According to PBE0, K2NbO3(OH) in Pc has a calculated energy band gap of 5.03 eV.
At the HSE06 level, orthorhombic tin(II) bromide iodide in Pnma, #62 shows a calculated energy band gap of 3.04 eV.
According to HSE06, rhombohedral Tl2CuIn3Se6 in R3m, #160 has a calculated energy band gap of 0.48 eV.
According to r²SCAN, MAB phase Mo2AlB2 has a calculated energy band gap of 0.00 eV.
According to HSE06, trigonal sodium hexafluoroplatinate(IV) in P321, #150 has a calculated energy band gap of 5.03 eV.
According to r2SCAN+rVV10, hydrogen chloride phase III has a calculated energy band gap of 6.35 eV.
According to HSE06, monoclinic NaSnIBr2 in Cc, #9 has a calculated energy band gap of 2.63 eV.
At the r²SCAN level, MgHgCd in Pnma shows a calculated energy band gap of 0.00 eV.
At the r²SCAN level, tetragonal RbCu2S2 in I4/mmm, #139 shows a calculated energy band gap of 0.00 eV.
According to HSE06, orthorhombic Zr3O3N2 in Cmcm, #63 has a calculated energy band gap of 4.08 eV.
According to GGA-PBEsol, trigonal Mg9NiCu8Sn9 in P31m, #157 has a calculated energy band gap of 0.00 eV.
At the DD-RSH-CAM with spin-orbit coupling level, Ga2SnI4 in C2/m shows a calculated energy band gap of 1.83 eV.
At the DD-r2SCANH with spin-orbit coupling level, ferroelectric caesium dihydrogen phosphate shows a calculated energy band gap of 9.92 eV.
At the r²SCAN level, hexagonal LuCo3B2 in P6/mmm, #191 shows a calculated energy band gap of 0.00 eV. When it is measured, the band gap is 0 eV (a metal, no gap).
According to r2SCAN+rVV10, monoclinic Cs2AgAuI4 in Cm, #8 has a calculated energy band gap of 2.69 eV.
At the HSE06 level, tetragonal tantalum dioxide fluoride in P4/mmm, #123 shows a calculated energy band gap of 3.07 eV. As measured, TaO2F (perovskite-type with empty A site, Pm-3m) has a band gap of 4.1 eV (powder, diffuse reflectance).